Crystal	Symmetry	Case	Method	Result	lab value
CuAu-ordered GaAlAs2	P-4m2	-1.2% uniaxial strain along [001]	PBEsol	mean transverse normal strain 0.394 %	-
CaF2	Fm-3m	-0.5% biaxial strain in the (001) plane	PBEsol	electron effective mass m* 0.55 m_e	-
GeSiC2	P-4m2	-2% biaxial strain in the (100) plane	GFN1-xTB (tight binding)	energy relative to the unstrained structure 12.65 meV/atom; avg. in-plane stress (+ = tension) -8.821 GPa	-
rhombohedral Ca2PI	R-3m	-	PBEsol	unit-cell edge length a 4.243 Å; c-axis lattice parameter 21.96 Å; D_calc 3.463 g/cm³; mean nearest-neighbour distance 2.949 Å; shortest I nearest-neighbour distance 3.334 Å; maximum first-shell I–neighbour separation r_max 3.334 Å	a = 4.31 Å